- VTlO$_3$ [Pbcm]: r²SCAN distance to the convex hull 2 meV per atom, E$_{coh}$ 5.16 eV atom⁻¹, ρ$_{calc}$ 6.05 g/cm³, DFT+SOC formation energy -2.063 eV atom⁻¹ [measured: density = 6.09 g/cm³ (290 K)]
- HgZn2Se3 [Cc]: r2SCAN+rVV10 shifted to the HSE06 gap n$_∞$ 2.69, high-frequency dielectric constant 7.23, refractive index at 589 nm 2.92, Δn(λ → ∞) 0.041, refractive-index anisotropy at 589 nm 0.055, E$_{onset}$ (direct absorption, α = 1/μm) 1.48 eV
- PtNaRbCl$_6$ [P312]: HSE06 calculated band gap 3.61 eV
- AuCa$_2$N [R3m]: r²SCAN cell volume per atom 20.1 Å³ per atom [measured: AuCa2N (Cmcm): volume = 19.89 Å³/atom (diffraction)]
- LiGa(BO$_3$)(OH)·H$_2$O [Cc]: r2SCAN+rVV10 shifted to the HSE06 gap n$_∞$ 1.50, high-frequency dielectric constant 2.26, refractive index at 589 nm 1.51, Δn(λ → ∞) 0.064, refractive-index anisotropy at 589 nm 0.065, Abbe's number 69
- Y$_7$La$_2$ [P$\bar{3}$1m]: r²SCAN (remark: metallic, and in good metals electrons carry most of the heat) bulk/shear modulus ratio 1.61, compressional wave velocity 3.59 km/s, v$_t$ 2.10 km/s, average sound velocity 2.32 km/s, Θ$_D$ 212 K, κ$_{ph}$,min 0.41 W m⁻¹ K⁻¹
- C$_{14}$H$_{14}$B$_2$N$_2$O$_{12}$Pt [P$\bar{1}$]: r2SCAN+rVV10 ΔE$_f$ -0.68 eV atom⁻¹
- InPbCsF$_6$ [Imma]: r²SCAN electron DOS effective mass 1.0 m₀, conduction band effective density of states N$_c$ at 300 K 2.6e+19 per cm³, energy separation between the two lowest conduction bands 1.26 eV, hole eff. mass 2.6 m₀, hole DOS effective mass 8.1 m₀, effective valence band density of states (300 K) 5.8e+20 per cm³
- C$_8$H$_{20}$Cl$_4$CuN$_2$O$_4$ [P2$_1$/c]: r2SCAN+rVV10 carbon 2p occupation number per atom 2.7, C 2p-band center vs. VBM (occupied states) -5.90 eV, oxygen 2p occupation number per atom 4.6, O 2p-band center vs. VBM (occupied states) -5.24 eV, chlorine 3p occupation number per atom 5.6, Cl 3p-band center vs. VBM (occupied states) -2.09 eV
- AlZnTiHf [P4mm]: r²SCAN size of the spin moment per titanium atom with spin-orbit interaction included 0.77 μB, total spin magnetic moment with spin-orbit coupling 1.06 μB per formula unit
- Sr3Cu2Fe2O5Se2 [I4/mmm]: r²SCAN ⟨q$_{Bader}$⟩(Sr) 1.57 e, ⟨q$_{Bader}$⟩(Cu) 0.35 e, ⟨q$_{Bader}$⟩(Fe) 1.72 e, ⟨q$_{Bader}$⟩(O) -1.34 e, ⟨q$_{Bader}$⟩(Se) -1.08 e
- La2Ni4SnSb3 [P-4m2]: r²SCAN imaginary part of the dielectric constant due to interband transitions at 0.5 eV 36, imaginary part of the dielectric constant due to interband transitions at 0.75 eV 27, imaginary part of the dielectric constant due to interband transitions at 1 eV 20, imaginary part of the dielectric constant due to interband transitions at 1.25 eV 18, imaginary part of the dielectric constant due to interband transitions at 1.5 eV 15, imaginary part of the dielectric constant due to interband transitions at 2 eV 15